First-principles data

Q: What does r2SCAN, from the optical spectrum give for Pd3In7 in Im-3m?
A: The conduction-electron plasma energy is 4.91 eV.

Task: estimate the r2SCAN, from the optical spectrum result for MgAl6Si4 in R-3c.
Answer: conduction-electron plasma energy 4.55 eV

Q: What does r2SCAN, from the optical spectrum give for LiRhSn4 in I4/mcm?
A: The conduction-electron plasma energy is 3.40 eV.

Q: What does r2SCAN, from the optical spectrum give for CuS in F-43m (wavelength: 1240, thickness: 200)?
A: The conduction-electron plasma energy is 5.86 eV.
Measurements on CuS (P63/mmc) find a plasma energy of 4.02 eV (nanostructure, Drude fit).

Q: What does r2SCAN, from the optical spectrum give for Lu4SeS4 in I4/m?
A: The conduction-electron plasma energy is 4.07 eV.

Task: estimate the r2SCAN, from the optical spectrum result for Hg2AuSbF6 in R-3 (wavelength: 633, thickness: 10).
Answer: conduction-electron plasma energy 5.26 eV

Q: What does r2SCAN+rVV10, from the optical spectrum give for NaTl2GaSb2 in Ibam?
A: The conduction-electron plasma energy is 2.25 eV.

Q: What does r2SCAN, from the optical spectrum give for LiMgGa in P-62m?
A: The conduction-electron plasma energy is 5.03 eV.